{"formula": "B27 iron monoboride(001)", "case": "9.9 Å thin film", "xc": "DFT (PBEsol)", "surface energy [J/m2]": 3.30}
{"formula": "diplatinum silicide", "sg": "I4/mmm, #139", "case": "neutral silicon on the platinum site, 24-atom cell, Si-rich growth conditions", "xc": "DFT (PBE)", "remark": "doubtful: it includes the strain energy of another functional's geometry", "defect formation energy [eV]": 1.17}
{"formula": "CaCd₃", "sg": "Pm3̄m, #221", "case": "neutral cadmium vacancy defect, 32-atom cell, Cd-rich growth conditions", "xc": "r2SCAN meta-GGA", "defect formation energy [eV]": 0.53}
{"formula": "Heusler ZrCo2Sn", "sg": "Fm-3m", "case": "(110) surface, 8.8 Å film", "xc": "DFT (PBEsol)", "mean distance to the nearest neighbour [Å]": 2.558, "distance between the film's outermost nuclei [Å]": 6.854, "shortest distance between two atoms [Å]": 2.471}
{"formula": "ordered InP₀.₂As₀.₆Sb₀.₂(112̄0)", "sg": "R3m, #160", "case": "4.3 Å thin film", "xc": "DFT (PBEsol)", "calculated band gap [eV]": 1.45}
{"formula": "wurtzite GaP", "sg": "P63mc", "case": "(10-10) surface, 13.4 Å film", "xc": "PBE+D3(BJ)", "ionization energy [eV]": 5.21, "experiment": "GaP (F-43m): ionisation energy = 6.01 eV"}
{"formula": "calcium fluoride(010)", "sg": "Pmc2₁, #26", "case": "8.3 Å thin film", "xc": "DFT (PBEsol)", "ionization energy [eV]": 7.74, "experiment": "CaF2 (Fm-3m): ionisation energy = 11.96 eV (printed as work function, counted from valence band top)"}
{"formula": "Ni₂AuInBi", "sg": "P3m1, #156", "xc": "DFT (PBEsol)", "lowest optical phonon at the zone centre (negative if imaginary) [cm⁻¹]": 77.91}
{"formula": "ordered Sn₀.₂₅Si₀.₆₂₅Ge₀.₁₂₅", "sg": "P3m1, #156", "xc": "r2SCAN meta-GGA", "energy of formation [eV/atom]": 0.14}
{"formula": "ordered Hf₀.₅Zr₀.₅O₂(001)", "sg": "P2₁/m, #11", "case": "7.1 Å thin film", "xc": "DFT (PBEsol)", "remark": "doubtful: the cells may differ in a second way, such as a distortion that only some of them made, so their differences needn't come from the stated change", "surface energy [J/m2]": 1.19}
{"formula": "ordered Ta₀.₅Nb₀.₅P", "sg": "Cm, #8", "xc": "PET-OMat-S (machine-learned potential)", "remark": "without LO-TO splitting", "top optical phonon [cm-1]": 417}
{"formula": "auric sulfide", "sg": "Fdd2, #43", "xc": "HSE06@PBE", "remark": "doubtful: the step to a band edge, which was taken from another method's bands, may not hold here", "calculated smallest direct gap [eV]": 0.817}
{"formula": "monoclinic hafnia", "xc": "HSE06@PBE", "calculated smallest direct gap [eV]": 5.910, "experiment": "smallest direct gap = 5.61 eV (monoclinic, powder, 300 K, diffuse reflectance)"}
{"formula": "TaTe4", "sg": "P4/mcc", "case": "(110) surface, 9.2 Å film", "xc": "DFT (PBEsol)", "surface energy [J/m2]": 0.23}
{"formula": "rocksalt lanthanum phosphide", "xc": "DFT (PBEsol)", "remark": "doubtful", "density of states within about 0.2 eV of the Fermi level [states/eV per atom]": 0.117}
{"formula": "TiS2", "sg": "P-3m1", "case": "P substituting for S, 1 in 18", "xc": "GFN1-xTB (tight binding)", "remark": "doubtful: it relaxed to a cell whose proportions differ from the given one's by over 8%", "density of states within about 0.4 eV of the Fermi level [states/eV per atom]": 0.843}
{"formula": "ThSiS", "sg": "I4/mmm, #139", "case": "neutral silicon vacancy defect, 30-atom host supercell", "xc": "r2SCAN+SOC", "density of states within about 0.4 eV of the Fermi level [states/eV per atom]": 0.240}
{"formula": "Mg6CuSn", "sg": "Amm2", "case": "In substituting for Mg (site 1 of 4), 16.7% In", "xc": "r2SCAN meta-GGA", "density of states within about 0.4 eV of the Fermi level [states/eV per atom]": 0.355}
{"formula": "pyrite-type ruthenium ditelluride", "xc": "DFT (PBEsol)", "lattice constant a [Å]": 6.361, "experiment": "a = 6.391 Å (pyrite)"}
{"formula": "NaLi3Ta2Nb2O12", "sg": "Cm", "xc": "DFT (PBE)", "mean distance from Li to its 4 nearest neighbours [Å]": 2.064, "mean distance from Na to its 4 nearest neighbours [Å]": 2.267}
{"formula": "PbCdSSe", "sg": "R3m, #160", "xc": "PET-MAD-S 1.6 (machine-learned potential)", "volume [Å³/atom]": 29.0}
{"formula": "paraelectric antimony sulfide iodide", "sg": "Pnma, #62", "case": "tin atom occupying an antimony lattice site, site fraction 1/8", "xc": "DFT-LDA", "calculated widest gap near the Fermi level [eV]": 1.084, "calculated gap between filled and empty levels [eV]": 0.000, "experiment": "undoped SbSI (paraelectric orthorhombic Pnma): band gap = 1.89 eV (single crystal, 300 K, optical absorption spectroscopy)"}
{"formula": "TaW₃S₈", "sg": "Cm, #8", "xc": "PBE+D3(BJ)", "mean spacing of the layers [Å]": 5.930}
{"formula": "ordered Sr₀.₅Ca₀.₅TiO₃", "sg": "Fm3̄m, #225", "xc": "PET-OMat-S+D3(BJ) (machine-learned potential)", "shear modulus (Hill average) [GPa]": 109.7, "Young's modulus (Hill average) [GPa]": 273.0}